InGeSb in P3m1; revTPSS; electronic density of states near the Fermi level (within about 0.4 eV): 0.362 states/eV per atom
intermetallic Pt2CoAl3 in No. 123, under uniaxial strain of -1.5% in the [110] direction; DFT-HSE06; lowest Γ-point phonon frequency excluding acoustic modes (imaginary reported as negative): 48.73 cm^-1
intermetallic CaLa2Ga3 in No. 123, +2.4% [001] uniaxial strain, lateral dimensions fixed; DFT-r2SCAN (remark: without LO-TO splitting); highest-frequency Γ mode without LO–TO splitting: 172 cm^-1
Ta2Sn2S7Se in P3m1, -1.5% uniaxial strain along [11-20]; HSE06+D3(BJ); electronic density of states near the Fermi level (within about 0.4 eV): 0.230 states/eV per atom; strain energy per atom: 2.046 meV per atom; axial stress under uniaxial loading (tensile positive): -2.315 GPa
HfZrSe2Te2 in No. 164, (0001) biaxial strain, ε = -0.5%; r2SCAN+D3(BJ); volume per atom: 28 Å³/atom
Nb3SeS5 in No. 146; optPBE-vdW; volume per atom: 21 Å³/atom
RbBaCO3F in No. 187; HSE06+BSE; binding energy of the first direct exciton: 1.922 eV; refractive index at λ = 589 nm from the Bethe–Salpeter equation: 1.631
intermetallic Nb4Co3Ir in No. 139, under uniaxial strain of -4.5% in the [110] direction; r2SCAN+SOC; electronic density of states near the Fermi level (within about 0.2 eV): 0.936 states/eV per atom; strain energy per atom: 7.048 meV per atom; axial stress under uniaxial loading (tensile positive): -3.163 GPa
KB3S5 in No. 1, under uniaxial strain of +2.4% in the [010] direction; BEEF-vdW; strain energy per atom: 4.357 meV per atom; axial stress under uniaxial loading (tensile positive): 2.748 GPa
ZrIr2SSe5 in No. 8; HISS; computed energy gap: 0.0 eV
Ge2SiC in No. 115, P = 6 GPa; GFN1-xTB (tight binding); volume per atom: 17 Å³/atom
ZnCd2S2Se in P1; DFT-HSE06; formation enthalpy: -0.7 eV/atom
potassium lead selenide K2Pb2Se3 in No. 12; DFT-r2SCAN; lowest Γ-point phonon frequency excluding acoustic modes (imaginary reported as negative): 22.00 cm^-1; average ε_∞: 6.061; isotropically averaged refractive index n(λ → ∞): 2.462
intermetallic ZnSc2Hf in No. 123, fixed MgSc2Hf cell; DFT-PBEsol (remark: doubtful: two programs disagree under PBEsol); ρ_0 × λ (∥ c): 31.45 10⁻¹⁶ Ω m²
B6P2AsSb3 in No. 156; SevenNet-l3i5 (machine-learned potential); Hill-averaged shear modulus G_H: 66.37 GPa; Hill-averaged Young's modulus: 165.6 GPa; C11: 190.7 GPa; C12: 63.51 GPa; C13: 59.31 GPa; C33: 242.7 GPa
Ga5P2As2Sb in No. 160, P = 6 GPa; PET-OMat-S+D3(BJ) (machine-learned potential); lowest Γ-point phonon frequency excluding acoustic modes (imaginary reported as negative): 31.26 cm^-1
bismuth vanadate (BiVO4) in No. 5; DFT-r2SCAN; static relative permittivity: 17 [experimental value: BiVO4 (monoclinic scheelite): static permittivity = 68 (ceramic, at microwave frequency)]
chalcopyrite copper indium sulfide in No. 122; DFT (LDA); volume per atom: 20 Å³/atom [experimental value: volume = 21.20 Å³/atom (diffraction)]
YLuPSbO8 in No. 119; DFT-PBEsol (remark: doubtful: two programs disagree under PBEsol); refractive index difference n_e − n_o: 0.124
strontium cadmium oxide SrCdO2 in No. 62; MACE-MPA-0 (machine-learned potential); volume per atom: 16 Å³/atom
strontium platinum germanide SrPtGe3 in No. 107, P = 5 GPa; BEEF-vdW; electronic density of states near the Fermi level (within about 0.2 eV): 0.331 states/eV per atom
BeSiSb2 in No. 122; r2SCAN+SOC; CBM effective mass: 0.31 m_0
magnesium zinc indium selenide MgZn2In2Se6 in No. 1, (100) biaxial strain, ε = -1%; DFT-HSE06; length of lattice vector a: 7.139 Å; lattice constant b: 7.052 Å; lattice constant c: 7.753 Å; volumetric mass density: 4.893 g/cm3; mean NN distance: 2.495 Å; shortest Zn–X distance (X in the first shell): 2.390 Å
In3Al4P4As3 in No. 160; AK13; hole conductivity effective mass (directional harmonic mean): 0.396 m_0